At the GLLB-SC level, Na$_2$Te [Fm-3m, cubic] (-1.6% (001) biaxial strain) shows a calculated band gap of 4.6 eV.
At the GGA-PBEsol level, wurtzite ZnTe [P63mc] (-1.2% biaxial strain in the (0001) plane) shows an energy relative to the unstrained cell of 2.925 meV/atom and a mean in-plane stress, positive in tension of -1.333 GPa.
At the GGA-PBEsol level, NaSbF$_6$ [Fm-3m, cubic] shows a shear modulus (Hill average) of 9.14 GPa, a Young's modulus (Hill average) of 24.20 GPa, an elastic constant C11 of 57.00 GPa, an elastic constant C12 of 5.87 GPa and an elastic constant C44 of 3.81 GPa.
According to PW91, LiBO2 [I-42d] (+1.5% biaxial strain in the (001) plane, other dimensions held) has an energy relative to the unstrained cell of 3.154 meV/atom and a mean in-plane stress, positive in tension of 5.063 GPa.
According to mBJ, zinc-blende InP (-0.75% (001) biaxial strain) has a calculated smallest direct gap of 1.628 eV. As measured, unstrained InP (F-43m) has a band gap of 1.34 eV (298 K).
According to GGA-PBEsol, A15 V$_3$Ge [Pm-3n, cubic] has a volume of 13 Å³/atom. In experiments on V3Ge (Pm-3n), the volume is 13.69 Å³/atom (diffraction).
At the GGA-PBEsol level, Na2O [Fm-3m] shows a lowest optical phonon at the zone centre (negative if imaginary) of 238.3 cm⁻¹, a mean electronic relative permittivity of 3.238, a mean lattice thermal conductivity at 300 K of 8.084 W/(m K), a mean lattice thermal conductivity at 300 K with a single isotope of each element of 8.085 W/(m K), a long-wavelength refractive index (mean over directions) of 1.799 and a birefringence (extraordinary less ordinary index) of 0.000.
At the r²SCAN level, BiScInN$_3$ [I4mm, tetragonal] (remark: doubtful) shows a volume of 14 Å³/atom.
At the GGA-PBEsol level, ordered PbSe$_{0.5}$S$_{0.5}$ [P4/mmm, tetragonal] (remark: doubtful: the gap is so narrow that the bands may be crossed or inverted) shows a calculated band gap of 0.1 eV. Experiment gives PbSe0.5S0.5 (alloy, Fm-3m) a band gap of 0.33 eV (300 K).
At the GGA-PBEsol level, Cu$_3$VSe$_4$ [P-43m, cubic] (in the Cu$_3$NbSe$_4$ lattice) shows a hole mass (harmonic mean over directions) of 0.580 m_e.
At the GGA-PBE level, zinc-blende AlAs [F-43m] (-3% uniaxial strain along [111], other dimensions held) shows an electron effective mass of 0.32 m_e. In experiments on unstrained AlAs (F-43m), the electron mass is 0.71 m_e (low temperature).
At the r²SCAN level, LaB$_6$ [Pm-3m, cubic] shows an electron-phonon coupling constant λ of 0.225 and an electrons' mean free path at 300 K of 23.89 nm. Experimentally, it has an electron–phonon coupling constant of 0.33 (by McMillan's formula, from superconducting transition temperature).